Calculated properties

crystal; symmetry; case; method; remark; result; experiment
tetragonal GaNbHf₂; P4/mmm; -; PET-MAD-S 1.6 (machine-learned potential); -; "elastic constant C11 116.4 GPa; elastic constant C12 126.3 GPa; elastic constant C13 94.05 GPa; elastic constant C33 155.9 GPa; elastic constant C44 57.81 GPa"; -
tetragonal MoZr₂Si₂; P4/mbm; In substituting for Si, 1/12 substitution; MS-B86bl; -; density of states within about 0.4 eV of the Fermi level 0.393 states/eV per atom; -
monoclinic Zn₂Cd₂S₃Se; Cm; -; Stillinger-Weber (force field); -; bulk modulus 69 GPa; -
trigonal ScTeI; P3m1; nanosheet, 4L; r2SCAN+D3(BJ); doubtful; ionization energy 3.63 eV; -
LaZrGe; P4/nmm; neutral Zr-on-La antisite, 24-atom cell, from the pure elements; hybrid DFT (HSE06); doubtful: it includes the strain energy of another functional's geometry; formation energy 0.59 eV; -
orthorhombic Ga₄InTe₇; Pmn2₁; Si substituting for Ga (site 2 of 2), 1/8 substitution; hybrid DFT (HSE06); doubtful: a missing or small moment may come from starting with too little spin, or none; computed gap between filled and empty levels 0.000 eV; -
triclinic Pt₄SSe₅Te₂; P1; neutral Pt-on-Te antisite (site 1 of 2), vs. pure elements, 24 atoms/cell; DFT (r2SCAN); doubtful: it includes the strain energy of another functional's geometry; formation energy 1.05 eV; -
Ac2MnNiO6; C2/m; neutral Ni vacancy, 40-atom cell, from the pure elements; hybrid DFT (HSE06); doubtful: it includes the strain energy of another functional's geometry; formation energy 5.96 eV; -
Sc3InN4; Pmmn; -; HSE12; -; computed band gap 1.98 eV; -
orthorhombic Mo₂W₃V₃; Immm; -; r2SCAN+SOC; -; density of states within about 0.2 eV of the Fermi level 0.535 states/eV per atom; -
Hf3N4; Pnma; -; DFT (r2SCAN); -; formation energy -1.87 eV per atom; -
trigonal MnSrCs₂Br₆(101̄0) slab; P3̄m1; 20.0 Å thick film; DFT-PBEsol; -; magnetic moment 0.50 μB per atom; -
anatase titanium(IV) oxide; I4₁/amd; Pt substituting for Ti, 1/10 substitution; hybrid DFT (HSE06); -; substitution energy 9.23 eV; -
orthorhombic Ni₂KSb₂P₂(100) slab; Immm; 9.4 Å thick film; DFT-PBEsol; -; computed band gap 0.00 eV; -
tetragonal Zn₂Cd₃Te₅(100) slab; I4̄m2; 8.9 Å thick film; r2SCAN+D3(BJ)-ATM; doubtful: it includes the strain energy of another functional's geometry; surface energy 0.36 J/m²; -
alpha-lithium iridate(010) slab; C2/m; 8.4 Å thick film; hybrid DFT (HSE06); -; computed band gap 1.24 eV; bulk Li2IrO3 (C2/m): band gap = 0.34 eV (optical conductivity onset)
Ba2Sr6Ca; C2/m; -; DFT (r2SCAN); -; volume 57.0 Å³ per atom; -
Ag3SiTe4; I-42m; (100) surface, 9.2 Å film; DFT (r2SCAN); doubtful: the cells may differ in a second way, such as a distortion that only some of them made, so their differences needn't come from the stated change; work function 4.53 eV; -
monoclinic Al₁₀IrNi₃Co₄Pt₂; Cm; -; DFT-PBEsol; -; "density 8.532 g/cm³; mean distance to the nearest neighbour 2.452 Å; lattice constant a 16.98 Å; lattice constant b 4.119 Å; lattice constant c 7.100 Å; β of the conventional cell 97.63 °"; -
hexagonal CuNiSr₂(101̄0) slab; P6₃/mmc; 3.6 Å thick film; DFT (r2SCAN); -; surface energy 0.84 J/m²; -
MgLa2Al; P4/mmm; -; DFT (LDA); -; density of states within about 0.4 eV of the Fermi level 0.842 states/eV per atom; -
tetragonal AlIn₄Sb₅(100) slab; I4̄m2; 9.1 Å thick film; DFT-PBEsol; -; electron affinity 3.92 eV; -
rhombohedral Mg₂BaAs₂O₈; R3̄; neutral O vacancy (4-fold site), vs. pure elements, 52 atoms/cell; DFT-PBEsol; -; formation energy 2.18 eV; -
monoclinic In₄Sr₃Ge₂(110) slab; C2/m; 8.6 Å thick film; DFT (r2SCAN); -; surface energy 0.71 J/m²; -
BaCaZn; C2/m; (110) surface, 8.5 Å film; hybrid DFT (HSE06); -; computed band gap 0.00 eV; -
tetragonal cadmium difluoride (CdF₂); P4₂/mnm; (110) face, 10.8 Å thick film; HSEsol+SOC; -; computed band gap 4.37 eV; bulk CdF2 (Fm-3m): band gap = 8.0 eV (approximate value)
rhombohedral Sn₂Ir₃Sc₂; R3m; neutral Ir vacancy (site 3 of 3), vs. pure elements, 28 atoms/cell; MS2; doubtful: it includes the strain energy of another functional's geometry; formation energy 1.04 eV; -
MnCo3Ni6; P21/m; -; PET-OMat-S (machine-learned potential); -; volume 11.1 Å³ per atom; -
CaMg3Zn; P21/m; (010) surface, 8.5 Å film; DFT-PBEsol; -; surface energy 0.78 J/m²; -
hexagonal Ti₂WC₂Si; P6₃/mmc; Sb substituting for Si, 1/8 substitution; r2SCAN+SOC; doubtful: it includes the strain energy of another functional's geometry; substitution energy 0.62 eV; -
hexagonal GaZnFe₄C₂; P6̄m2; neutral Zn vacancy, 32 atoms per supercell; DFT-PBEsol; -; "mean outward shift of the defect site's first shell of neighbours 0.009 Å; largest shift of a host atom 0.056 Å"; -
orthorhombic Y₂S₂Se; Immm; -; DFT (r2SCAN); -; formation energy -2.37 eV per atom; -